Task: estimate the r²SCAN+rVV10 result for Os5Ga2Si6 (osmium gallium silicide) [No. 98].
Answer: volume 14 Å³/atom

Task: estimate the HSE06+D3 result for Mg5TeSe3S [No. 160].
Answer: volume 20 Å³/atom

Task: estimate the r2SCAN result for RhZr2Te6 (rhodium zirconium telluride) [No. 166].
Answer: volume 30 Å³/atom

Task: estimate the r2SCAN result for Sr3Nb2O7 (strontium niobium oxide) [No. 63].
Answer: volume 14 Å³/atom

Q: What does r²SCAN+rVV10 give for K2CdTe2 (potassium cadmium telluride) [No. 72]?
A: The volume is 37 Å³/atom.

Task: estimate the r²SCAN+rVV10 result for TlSc(AsO4)2 [No. 119].
Answer: volume 12 Å³/atom

Task: estimate the r²SCAN+rVV10 result for Cs2CaH4 [I4/mmm].
Answer: volume 23 Å³/atom

Task: estimate the HSEsol result for Ba8Bi8AtCl39 [P2].
Answer: volume 36 Å³/atom

Q: What does r2SCAN give for Na5IO6 [No. 12]?
A: The volume is 12 Å³/atom.

Task: estimate the r²SCAN+rVV10 result for ScGeSe3 [P-31m].
Answer: volume 25 Å³/atom

Q: What does r2SCAN give for BaSr3HfTiO8 [No. 38]?
A: The volume is 15 Å³/atom.

Task: estimate the r2SCAN result for LiAg3O4 (lithium silver oxide) [No. 10].
Answer: volume 13 Å³/atom

Task: estimate the r²SCAN+rVV10 result for WCoB (tungsten cobalt boride) [No. 62].
Answer: volume 10 Å³/atom
In experiments on it, the volume is 10.20 Å³/atom (diffraction).

Q: What does r2SCAN give for Ti16O31 [C2/m]?
A: The volume is 12 Å³/atom.

Task: estimate the r2SCAN result for CdRhO3 (cadmium rhodium oxide) [No. 148].
Answer: volume 12 Å³/atom

Q: What does r2SCAN give for BaV4C4 [P-42m]?
A: The volume is 14 Å³/atom.

Q: What does r²SCAN+rVV10 give for CsLiCdSe2 (cesium lithium cadmium selenide) [No. 119]?
A: The volume is 28 Å³/atom.

Task: estimate the r2SCAN result for Hf10AuC8S3 [No. 12].
Answer: volume 15 Å³/atom

Q: What does r²SCAN+rVV10 give for MgSc2HfTe6 [P-31c]?
A: The volume is 30 Å³/atom.

Q: What does r²SCAN+rVV10 give for selenium dioxide [No. 19]?
A: The volume is 15 Å³/atom.
Measurements on SeO2 (P42/mbc) find a volume of 14.58 Å³/atom (139 K, diffraction).

Q: What does r2SCAN give for NaTi6O12 [C2/m] (no spin)?
A: The volume is 12 Å³/atom.

Q: What does r2SCAN give for CuIn [Pnma]?
A: The volume is 18 Å³/atom.

Q: What does r2SCAN give for Sc2Mg3Si3 [P63/mcm]?
A: The volume is 20 Å³/atom.

Task: estimate the r²SCAN+rVV10 result for Ca2ZnAs2 (calcium zinc arsenide) [No. 36].
Answer: volume 23 Å³/atom

Task: estimate the r2SCAN result for NaAlO2 [Pbca].
Answer: volume 12 Å³/atom

Q: What does HSE06 give for titanite-type CaAlTaO5?
A: The volume is 13 Å³/atom.
In experiments on CaAlTaO5 (P21/c), the volume is 12.47 Å³/atom (170 K, diffraction).

Task: estimate the r²SCAN+D4 result for Ge2Si5H2 [No. 8].
Answer: volume 21 Å³/atom

Q: What does r2SCAN give for InWO3 (indium tungsten oxide) [No. 221]?
A: The volume is 13 Å³/atom.

Q: What does r²SCAN+rVV10 give for RbTiTe2 (rubidium titanium telluride) [No. 166]?
A: The volume is 31 Å³/atom.

Q: What does r2SCAN give for Ca3Al2Hf2SiO12 [No. 98]?
A: The volume is 12 Å³/atom.

Task: estimate the r2SCAN result for hafnium [No. 44].
Answer: volume 23 Å³/atom
As measured, Hf (P63/mmc) has a volume of 22.35 Å³/atom (diffraction).

Q: What does r2SCAN give for ordered Na0.4Li1.6O [No. 12]?
A: The volume is 9 Å³/atom.